According to GW (G0W0@HSE06), CuHg2InS4 [Pmn21] has a calculated energy gap of 0.91 eV.
At the G0W0@r²SCAN, plus r²SCAN's shift by spin-orbit coupling level, PbFCl-type LaOCl (at the r²SCAN equilibrium geometry) shows a calculated energy gap of 6.44 eV.
According to hybrid DFT (HSE06), a chemically disordered alloy of CdxZn1−xSnAs2 (x = 0.75) [No. 122] has a calculated energy gap of 0.37 eV.
According to hybrid DFT (HSE06), a chemically disordered alloy of MgxMn1−xTe (x = 0.875) [No. 186] has a calculated energy gap of 3.30 eV.
According to GW (G0W0@r²SCAN), wurtzite-stannite Cu2CdSiSe4 has a calculated energy gap of 1.61 eV.
According to hybrid DFT (HSE06), K2NaZnF6 [No. 225] has a calculated energy gap of 1.00 eV.
According to GW (G0W0@r²SCAN), Sr2Cu2ZnO2S2 [I4/mmm] has a calculated energy gap of 2.55 eV. Experiment gives Sr2Cu2ZnO2S2 (I4/mmm) a band gap of 2.7 eV.
At the hybrid DFT (HSE06) level, a chemically disordered alloy of CdSnxSi1−xAs2 (x = 0.9) [No. 122] shows a calculated energy gap of 0.37 eV.
At the hybrid DFT (HSE06) level, Ra3GaO5 [No. 140] shows a calculated energy gap of 0.53 eV.
According to hybrid DFT (HSE06), NaSr2AmTi4O12 [No. 111] has a calculated energy gap of 2.95 eV.
At the hybrid DFT (HSE06) level, Sr5Co3F19 [Cc] shows a calculated energy gap of 3.75 eV.
At the hybrid DFT (HSE06) level, MnAlO4 [No. 109] shows a calculated energy gap of 0.12 eV.